| Crystal | Symmetry | Functional | Average volume per atom [A^3/atom] | experiment |
|---|---|---|---|---|
| Zr2Sb | I4/mmm, tetragonal | r²SCAN | 22.7 | - |
| TiMo2NiB3 | Cmcm, orthorhombic | r2SCAN+rVV10 | 10.2 | - |
| BaHg2Pb2 | I4/mmm, tetragonal | r²SCAN | 31.7 | - |
| GaNbCl6 | R-3, rhombohedral | r2SCAN+D4 | 27.3 | - |
| Pt2ZrSn | P63/mmc | r²SCAN | 18.8 | - |
| CsBrF2 | R-3m, rhombohedral | r2SCAN+rVV10 | 22.6 | - |
| Sc2Zr2MoTc7 | Pmmm, orthorhombic | r²SCAN | 16.3 | - |
| YB3C3 | Cmme, orthorhombic | r²SCAN | 10.6 | - |
| ScNi | Pm-3m, cubic | GGA-PBE | 15.9 | volume = 15.94 Å³/atom (diffraction) |
| KNa2Bi3 | P4/mmm, tetragonal | r2SCAN+rVV10 | 29.4 | - |
| SrRhGe | P4/nmm, tetragonal | r2SCAN+rVV10 | 24.6 | - |
| Ba4ZrTi3O12 | R3m, rhombohedral | r2SCAN+rVV10 | 13.2 | - |